Calculated properties

## orthorhombic CrI<sub>2</sub>
r2SCAN+rVV10 results
magnetic moment: 1.33 μB per atom

## IClF<sub>6</sub> (Cm)
rev-vdW-DF2 results
ΔE<sub>mix</sub> vs. Cmc21 IF<sub>3</sub> and Cmc21 ClF<sub>3</sub>: 5.077 meV/atom

## Ge<sub>2</sub>BiSb<sub>3</sub>Te<sub>8</sub> (Pm), isolated sheet, number of layers: 1
HSE06@PBE results
remark: doubtful
E<sub>vac</sub> − E<sub>CBM</sub>: 4.63 eV

## ReFe<sub>3</sub> (P6<sub>3</sub>/mmc)
DFT (PBEsol) results
near-Fermi-level density of states (DOS, window half-width ≈ 0.4 eV): 1.007 states/eV per atom

## 3R-NbSe<sub>2</sub> (R3m)
PBE+D3(BJ) results
near-Fermi-level density of states (DOS, window half-width ≈ 0.2 eV): 0.870 states/eV per atom
average electron speed at the Fermi level: 2.617 10⁵ m/s

## orthorhombic W<sub>2</sub>C, (010) surface plane, 12.1 Å thick film
DFT (PBEsol) results
mean nearest-neighbour distance: 2.078 Å
film thickness t from the outermost nuclear positions: 10.74 Å
shortest interatomic distance d<sub>min</sub>: 2.024 Å

## Ge<sub>2</sub>AsP (Cm), isolated sheet, 2-layer
PBE0@PBE results
remark: doubtful
E<sub>vac</sub> − E<sub>CBM</sub>: 3.32 eV

## InGa<sub>2</sub>Sb<sub>3</sub>Te<sub>9</sub>, isolated sheet
RPBE results
remark: doubtful
ionization potential (IP): 4.51 eV

## NiPdPt<sub>2</sub>Co<sub>4</sub>O<sub>8</sub> (C2/m)
DFT (PBE) results
near-Fermi-level density of states (DOS, window half-width ≈ 0.4 eV): 0.368 states/eV per atom
spin polarization P close to the Fermi level: -1.60 %
ΔE<sub>mix</sub> vs. P2/m PdPtCo<sub>2</sub>O<sub>4</sub> and P2/m NiPtCo<sub>2</sub>O<sub>4</sub>: -0.957 meV/atom

## CsRbSnBr2I4 (Cm)
SevenNet-0+D3(BJ) (machine-learned potential) results
remark: doubtful: the cell and its end members may not have kept one structure
ΔE<sub>mix</sub> vs. Imm2 Cs<sub>2</sub>SnBr<sub>2</sub>I<sub>4</sub> and Imm2 Rb<sub>2</sub>SnBr<sub>2</sub>I<sub>4</sub>: 0.279 meV/atom

## TiPI (P3m1)
DFT (r2SCAN) results
theoretical E<sub>g</sub>: 0.82 eV

## TaNb<sub>3</sub>C<sub>4</sub> (Pm-3m), neutral tantalum vacancy, 32-atom simulation cell
DFT (r2SCAN) results
near-Fermi-level density of states (DOS, window half-width ≈ 0.4 eV): 0.320 states/eV per atom

## alpha-quartz SiO<sub>2</sub> (P3<sub>2</sub>21), (0001) surface plane, 7.3 Å thick film
DFT (PBEsol) results
E<sub>vac</sub> − E<sub>CBM</sub>: 4.87 eV
experiment: SiO2 (amorphous): electron affinity = 0.9 eV (300 K, approximate)

## CsCl-type TiCo, (110) surface plane, 10.5 Å thick film
vdW-DF results
near-Fermi-level density of states (DOS, window half-width ≈ 0.2 eV): 0.909 states/eV per atom
spin polarization P close to the Fermi level: 16.57 %
highest spin magnetic moment among all atomic sites: 0.537 μB

## InAl3As3P (Cm)
GFN1-xTB (tight binding) results
volume per atom: 22.5 A^3/atom

## 1T-PtSe2 (P-3m1), sheet, 2 layers
DFT (r2SCAN) results
ionization potential (IP): 5.05 eV

## sulvanite-type Cu<sub>3</sub>VSe<sub>4</sub>, substitutional arsenic on the selenium site, with 12.5% arsenic
DFT (r2SCAN) results
length of lattice vector a: 5.587 Å
⟨d<sub>NN</sub>⟩ (dopant site, 4-fold coordination): 2.369 Å
relative change in volume per atom: 0.072 %

## ScAlN<sub>2</sub> (R-3m), neutral interstitial oxygen atom, 28-atom supercell, elemental reference states
MACE-MPA-0 (machine-learned potential) results
formation energy: 1.42 eV

## zinc-blende AlAs (F-43m)
GW (G0W0@PBE) results
theoretical E<sub>g</sub>: 1.94 eV
experiment: band gap = 2.16 eV

## GaP (R-3m)
DFT (LDA) results
length of lattice vector a: 3.796 Å
c lattice constant: 18.89 Å

## GeSi<sub>15</sub> (Cm), neutral silicon vacancy (site 12 of 15), 48-atom simulation cell
DFT (r2SCAN) results
remark: doubtful: the moment doesn't fit the electron count, so bands are partly filled on this k-mesh
net spin magnetisation per cell: 1 μB
highest spin magnetic moment among all atomic sites: 0.215 μB

## Sb<sub>2</sub>Se<sub>2</sub>Te (Cm)
PBE+D3(BJ) results
length of lattice vector a: 7.115 Å
b lattice parameter: 4.106 Å
c lattice constant: 9.845 Å
D<sub>calc</sub>: 6.293 g/cm³
mean nearest-neighbour distance: 2.907 Å
average distance d<sub>avg</sub> from Se to the 3 nearest atoms: 2.895 Å

## CoPd<sub>3</sub>Si<sub>8</sub> (Pmmm)
DFT (PBEsol) results
near-Fermi-level density of states (DOS, window half-width ≈ 0.4 eV): 0.259 states/eV per atom

## Ga<sub>3</sub>AlN<sub>4</sub> (P3m1), (11-20) surface plane, 6.4 Å thick film
WC results
remark: doubtful: it includes the strain energy of another functional's geometry
surface energy per unit area: 2.01 J/m2